- stannite Cu2HgSnSe4 [I-42m], +1.5% uniaxial strain along [001]: SevenNet-l3i5 (machine-learned potential) average volume per atom 25.6 A^3/atom; vs experiment: unstrained Cu2HgSnSe4 (I-42m): volume = 24.25 Å³/atom (diffraction)